{"formula": "SrTeO4", "sg": "#60", "xc": "DD-r²SCANH with spin-orbit coupling", "excess of the least direct gap over the band gap by DD-r2SCANH [eV]": 0.01}
{"formula": "Zn2Pd3Sr", "sg": "#191", "xc": "r²SCAN", "shear modulus [GPa]": 49, "Young's modulus [GPa]": 126}
{"formula": "Ti3NiO", "sg": "Cmcm", "case": "(131) surface, no spin", "xc": "r²SCAN", "surface energy [J/m²]": 2.11}
{"formula": "InFeF6 (01-12)", "sg": "#148", "xc": "r²SCAN+U", "surface energy [J/m²]": 0.70}
{"formula": "G-phase Co16Zr6Ge7", "xc": "r²SCAN+DMFT at 600 K with a fixed double counting, paramagnetic", "paramagnet's gap by DMFT [eV]": 0.0, "mass enhancement by DMFT": 1.43, "electronic heat capacity coefficient γ by DMFT, per formula unit [mJ/(mol K²)]": 88.8, "largest instantaneous local moment along one axis by DMFT [μB]": 1.41, "paramagnet's largest lasting local moment along one axis by DMFT [μB]": 0.26}
{"formula": "ScRhGe", "sg": "P-62m", "xc": "r²SCAN+rVV10", "net moment [μB per atom]": 0.00}
{"formula": "cubic K3Sb", "sg": "Fm-3m", "xc": "r²SCAN, harmonic", "lowest optical phonon at Γ (negative if imaginary) by r2SCAN [cm⁻¹]": 62, "highest phonon at Γ without the LO shift by r2SCAN [cm⁻¹]": 118, "lowest phonon among the waves that double the cell (negative if imaginary) by r2SCAN [cm⁻¹]": -16, "most imaginary phonon (negative, or 0 if there is none) by r2SCAN [cm⁻¹]": -16, "top of the phonon spectrum by r2SCAN [cm⁻¹]": 142}
{"formula": "SnZr3O8", "sg": "#215", "xc": "r²SCAN", "energy of formation [eV per atom]": -3.23}
{"formula": "GaPd7 (111)", "sg": "#225", "xc": "r²SCAN", "surface energy [J/m²]": 1.44}
{"formula": "V3Ba2O9", "sg": "#4", "xc": "r²SCAN+U", "gain of a spin spiral over the lowest collinear order [meV per magnetic atom]": 0.0, "angle from collinear of the spiral's nearest spins that turn [°]": 0.00, "twist of the spin spiral [° per nm]": 0}
{"formula": "In5Mg7 (112)", "sg": "#123", "xc": "r²SCAN", "work function [eV]": 3.80}
{"formula": "Fe5CaAs3", "sg": "#11", "xc": "r²SCAN", "net moment [μB per atom]": 0.40}
{"formula": "Ga2CuAsS2", "sg": "#119", "xc": "r²SCAN", "net moment [μB per atom]": 0.00}
{"formula": "Rh4Cr", "sg": "#87", "xc": "r²SCAN", "bulk modulus [GPa]": 236}
{"formula": "NbTi2Si", "sg": "#63", "case": "j: 0.0, double counting: fixed, bands: r2scan, kelvin: 600", "xc": "r²SCAN+DMFT at 600 K with J = 0 eV and a fixed double counting", "magnetic ions' share of the states at the poorer edge of the gap by DMFT, taken as 0 if there is no gap or a wide band sets it [%]": 0.00}
{"formula": "AgNaF4", "sg": "#140", "xc": "r²SCAN", "energy of formation [eV per atom]": -1.91}
{"formula": "Sn7Ti3O20", "sg": "#65", "xc": "r²SCAN", "net moment [μB per atom]": 0.00}
{"formula": "MgCa3O4", "sg": "#65", "xc": "r²SCAN", "net moment [μB per atom]": 0.00}
{"formula": "TaN (10-11)", "sg": "#189", "xc": "r²SCAN", "work function [eV]": 4.01, "experimental value": "TaN (phase not stated): work function = 4.3 eV (film, approximate, gate metal)"}
{"formula": "NbCrO4", "sg": "#109", "xc": "r²SCAN+U", "bulk modulus [GPa]": 223, "experimental value": "NbCrO4 (alloy, P42/mnm): bulk modulus = 180 GPa"}
{"formula": "CsSb5Te8 (20-1)", "sg": "#12", "xc": "r²SCAN+rVV10", "surface energy [J/m²]": 0.21}
{"formula": "ThIr3Ga2", "sg": "P6/mmm", "xc": "r²SCAN", "calculated band gap [eV]": 0.00}
{"formula": "Sr2ZnTeO6", "sg": "C2/m", "xc": "r²SCAN", "volume [Å³ per atom]": 12.6}
{"formula": "ZnIrTi", "sg": "#164", "xc": "r²SCAN", "energy of formation [eV per atom]": -0.71}
{"formula": "CrTiC2", "sg": "#194", "xc": "r²SCAN", "bulk modulus [GPa]": 258}
{"formula": "Cu2CaO4", "sg": "#88", "xc": "r²SCAN+rVV10", "volume [Å³ per atom]": 10.8}
{"formula": "Fe5GeB2", "sg": "#140", "xc": "r²SCAN", "density [g/cm³]": 7.55, "energy above competing phases [meV/atom]": 37, "cohesive energy [eV/atom]": 5.11, "states at Fermi level [per eV per atom]": 0.47}
{"formula": "Bi2LaO4Cl", "sg": "#123", "xc": "r²SCAN", "volume [Å³ per atom]": 17.9}
{"formula": "ordered K1.5Na0.5FeO4 (0001)", "sg": "#164", "xc": "r²SCAN", "surface energy [J/m²]": 0.36}
{"formula": "ordered Mg0.25Cd0.25Zn0.5Te", "sg": "#82", "xc": "r²SCAN", "shear modulus [GPa]": 18, "Young's modulus [GPa]": 48}
{"formula": "Rb3CO3F", "sg": "#167", "xc": "r²SCAN+rVV10", "net moment [μB per atom]": 0.00}
{"formula": "Zn4Si2O9H2", "sg": "#44", "xc": "HSE", "calculated least direct gap [eV]": 5.25}